Calculated properties

1. trigonal ThLi2N2 [P-3m1, #164]: r2SCAN-L computed band gap 2.4 eV
2. tetragonal Zn4Li5Ta [P4/mmm, #123]: r2SCAN+rVV10 computed band gap 0.0 eV
3. trigonal Nb2SSeTe2 [P3m1, #156], +1% biaxial strain in (0001), no Poisson relaxation: r2SCAN+rVV10 density of states within about 0.4 eV of the Fermi energy 0.727 states/eV per atom, E(ε) − E(0) 2.779 meV per atom, avg. in-plane stress (+ = tension) 1.692 GPa
4. orthorhombic Zn3MgSr4Ge4 [Imm2, #44]: DFT (PBEsol) density of states within about 0.4 eV of the Fermi energy 0.247 states/eV per atom
5. TiSe2 [Pa-3]: HSE06+D3(BJ) (remark: doubtful: it includes the strain energy of another functional's geometry) relative energy (octahedral 1T polymorph taken as zero) 327.4 meV per atom
6. molybdenum, uniaxial [001] strain of +2.4%: HSE06 hybrid DFT computed band gap 0.0 eV; vs measured: unstrained Mo (Im-3m): band gap 0 eV (a metal, no gap)
7. rhombohedral BaGe7P12 [R-3, #148]: DFT (PBEsol) ΔHf -0.2 eV atom⁻¹
8. Fe3PdNi12 [P4/mmm]: r2SCAN+rVV10 density of states within about 0.4 eV of the Fermi energy 0.728 states/eV per atom, spin polarization near EF -59.81 %, highest spin magnetic moment among all atomic sites 3.198 μB
9. GaB3N2P2, atomically thin sheet, uniaxial strain of +1% in the sheet plane, transverse to the shortest primitive vector: PET-OMat-S (machine-learned potential) E(ε) − E(0) 1.185 meV per atom, σ2D (uniaxial, tensile positive) 1.841 N/m
10. TiHf3S8, atomically thin sheet, fixed Hf3TiSe8 cell: r2SCAN meta-GGA VBM depth below vacuum 6.8 eV
11. tetragonal Pd2GdSi2 [I4/mmm, #139], uniaxial [001] strain of -4.5%: PBEsol+SOC magnetization M 1.4 μ_B/atom
12. magnesium scandium sulfide thiospinel, uniaxial [001] strain of +3%: PBE0 computed minimum direct band gap 3.291 eV; vs measured: unstrained MgSc2S4 (Fd-3m): band gap 3.0 eV (powder, 300 K, optical)
13. cubic Al3Ir8Mg4Si [Pm-3m, #221]: r2SCAN meta-GGA ΔHf -0.7 eV atom⁻¹
14. V8Ru3Pd [P4/mmm]: PET-OMat-S (machine-learned potential) volume 14 Å^3/atom
15. α-AgGaO2 [R-3m], +1.5% biaxial strain in the (0001) plane: DFT (PBEsol) conduction-band effective mass 0.32 mₑ
16. Cu2C3S3 [P-1]: WC computed band gap 0.0 eV
17. α-titanium: r2SCAN meta-GGA lowest zone-centre optic mode frequency (negative when imaginary) 146.4 cm^-1
18. rhombohedral ZrCoO3 [R-3, #148]: rigid-ion Morse (force field) volume 12 Å^3/atom
19. cubic ZrPbSe3 [Pm-3m, #221]: r2SCAN meta-GGA threshold energy for strong absorption (10 per micrometer) 1.313 eV, 589 nm reflectivity 49.94 %, refractive index at 589 nm 3.510, extinction coefficient k at 589 nm 2.776, refractive index at 193 nm 1.093, extinction coefficient k at 193 nm 1.462
20. paramelaconite (Cu4O3): PBEsol+DMFT largest persistent d-electron local moment in the paramagnet 0.841 μB, maximum instantaneous local moment of a d shell 0.945 μB
21. tetragonal Hf3Te [I-4, #82]: PET-OMAD-S (machine-learned potential) elastic tensor component C44 42.07 GPa, Hill-averaged Poisson ratio 0.320, longitudinal sound speed in the polycrystalline material 3.797 km/s, S-wave velocity of the polycrystalline material 1.953 km/s, Debye temperature ΘD from the average sound velocity 234.0 K
22. orthorhombic Cu2LuMg [Cmcm, #63]: HSE06 hybrid DFT (remark: without LO-TO splitting) highest Γ-point phonon frequency 239 cm^-1
23. zinc-blende mercury(II) telluride, -3% biaxial strain in (110), no Poisson relaxation: B1WC (remark: doubtful: the k-mesh, or the interpolation on it, may be too coarse) computed band gap 0.3 eV; vs measured: unstrained HgTe (F-43m): band gap 0.0 eV (300 K)
24. Ag3LaGa2O6 [C2/m], +2% uniaxial strain along [100], other dimensions held: r2SCANh+SOC computed minimum direct band gap 2.078 eV